Ba1 F1 Mg1 Sb1 (P4/nmm) by r2SCAN+rVV10 -> ΔE_f -2.22 eV per atom
In2 Li5 S6 Sb1 Te2 (P2) by r2SCAN+rVV10 -> ΔE_f -0.93 eV per atom
C12 Hf6 K1 O6 Rb1 Ti9 (P312) by r2SCAN -> ΔE_f -1.64 eV per atom
Cu2 Ru4 Ta3 (I4/mmm) by r2SCAN -> ΔE_f -0.26 eV per atom
Li1 Pt3 (Cmmm) by r2SCAN -> ΔE_f -0.47 eV per atom
Cu1 In3 Na4 S12 Sc2 Zr1 (P2/m) by r2SCAN+rVV10 -> ΔE_f -1.42 eV per atom
platinum monosilicide (P212121) by r2SCAN -> ΔE_f -0.69 eV per atom [measured: PtSi (Pnma): formation enthalpy = -120 kJ/mol, or -0.62 eV/atom (298.15 K)]
ordered WTe1.5Se0.5 (Pmn21) by r2SCAN+rVV10 -> ΔE_f -0.23 eV per atom